According to HISS, Pt2B (Pnnm) has a computed band-gap energy of 0.0 eV. Experiment gives CdS (F-43m) a volume of 24.81 Å³/atom (diffraction). At the LDA level, cadmium sulphide (CdS) (P6_3mc) shows a mean atomic volume of 24 Å³ per atom. According to SevenNet-0 (machine-learned potential), cubic strontium ferrate(IV) (+1.5% biaxial strain in the (110) plane) has an E(ε) − E(0) of 3.123 meV/atom and an average of the two in-plane principal stresses (tension taken as positive) of 2.734 GPa. At the PET-MAD-S 1.6 (machine-learned potential) level, CaAgF4 (I4/mcm) shows a mean atomic volume of 14 Å³ per atom. According to WC, SnSr2BaC (P4/mmm) has a N(E) within ~0.2 eV of E_F of 1.058 states/eV per atom. At the SOGGA11 level, SnGe3C4 (Amm2) shows a static k value of 12. At the WC level, Ca2Rh (Fm-3m) shows a N(E) within ~0.2 eV of E_F of 0.788 states/eV per atom and a ⟨v_F⟩ of 3.910 10⁵ m/s. According to LDA, MgAgCl3 (P-31m) has an enthalpy of formation of -1.4 eV per atom. At the r²SCAN level, WTiGeSi3 (P4mm) shows a crystal density of 7.623 g/cm³, a mean NN distance of 2.636 Å, a unit cell dimension a of 3.232 Å, a unit cell dimension c of 8.105 Å and an average of the 10 shortest interatomic distances from the Ti site of 2.665 Å. At the r²SCAN+rVV10 level, Ga4NP2Sb (P3m1) (-2% uniaxial strain along [1-100]) shows a N(E) within ~0.2 eV of E_F of 0.105 states/eV per atom. At the PET-MAD-S 1.6 (machine-learned potential) level, Cd2Sn2As2BiSb (C2) shows an enthalpy of formation of -0.1 eV per atom. At the r²SCAN level, B19 MoIr (Pmma) (+2% biaxial strain in the (001) plane, other dimensions held) (remark: doubtful: differences from other cells or methods may come from unequal k-meshes, smearings or other settings; without LO-TO splitting) shows a highest phonon wavenumber at q = 0 (without LO–TO splitting) of 208 cm-1. According to HSE06, HfTiAl2 (P4/mmm) has a Debye temperature from elastic wave velocities of 435.7 K. According to LDA, Al3TiN4 (Pm-3m) has a mean atomic volume of 8 Å³ per atom. At the HSE06 level, In3AsS3 (Cm) (+4.5% uniaxial strain along [001], other dimensions held) shows a lowest optical phonon frequency at Γ (imaginary shown as negative) of 40.67 cm-1. At the PBEsol0 level, PbHf2Ba3O9 (P-3m1) shows a computed E_g (direct) of 5.912 eV, a Hill shear modulus of 97.81 GPa, a polycrystalline Young's modulus (Hill) of 246.0 GPa, a C11 of 296.6 GPa, a C12 of 102.1 GPa and a C13 of 108.9 GPa. At the MACE-MPA-0 (machine-learned potential) level, Cu5Be3S6Se2 (P3m1) shows a C44 of 23.53 GPa, a Poisson's ratio (Voigt–Reuss–Hill average) of 0.348, a polycrystalline P-wave velocity of 5.151 km s⁻¹, a speed of sound (shear waves, polycrystal) of 2.489 km s⁻¹ and a Debye temperature from elastic wave velocities of 321.2 K. At the HSE06 level, Cu2AlS3 (Cm) shows a N(E) within ~0.4 eV of E_F of 0.395 states/eV per atom. According to LDA, HgCu2GeS2Te2 (Fmm2) has a N(E) within ~0.2 eV of E_F of 0.119 states/eV per atom. At the rVV10 level, CdCa2IBr5 (Cm) shows a mean atomic volume of 33 Å³ per atom. According to r²SCAN, Pb4P2IBr (P2/m) (remark: without LO-TO splitting) has a highest phonon wavenumber at q = 0 (without LO–TO splitting) of 239 cm-1. At the GGA-PBEsol level, NbKS3 (Amm2) shows an enthalpy of formation of -1.0 eV per atom. At the DD-r²SCANH+SOC level, Mg3BeSeTeS2 (Cm) (+0.8% uniaxial strain along [010]) shows a computed E_g (direct) of 4.135 eV. According to LDA, magnesium silicon nitride (MgSiN2) (R-3m) (remark: doubtful: it includes the strain energy of another functional's geometry) has an enthalpy of formation of -0.4 eV per atom. At the LDA level, Al2BiLaO6 (R3) (+1% biaxial strain in the (0001) plane) shows a mean atomic volume of 11 Å³ per atom. According to optB88-vdW, Au2SrBaSi4P6 (Pm) has a harmonic average of the effective mass of holes over crystal directions of 0.420 m_e. At the r²SCAN level, La3Zn3SiGe2 (R32) shows a mean atomic volume of 23 Å³ per atom. At the PBEsol+SOC level, AlGaN2 (R-3m) (at 6 GPa) shows a computed E_g (direct) of 3.065 eV. According to r²SCAN+rVV10, Al2PSb (R3m) (-4.5% biaxial strain in the (10-10) plane) (remark: doubtful: the gap is so narrow that the bands may be crossed or inverted) has a computed E_g (direct) of 0.369 eV. According to r²SCAN, PbSn2O6 (Cm) has a mean atomic volume of 13 Å³ per atom. At the PET-OMat-S (machine-learned potential) level, Sn2GeSi5 (P3m1) shows a Hill shear modulus of 40.69 GPa, a polycrystalline Young's modulus (Hill) of 100.7 GPa, a C11 of 118.4 GPa, a C12 of 39.33 GPa, a C13 of 29.17 GPa and a C33 of 142.0 GPa. According to r²SCAN, BiAlZnTe (R3m) has a mean atomic volume of 30 Å³ per atom.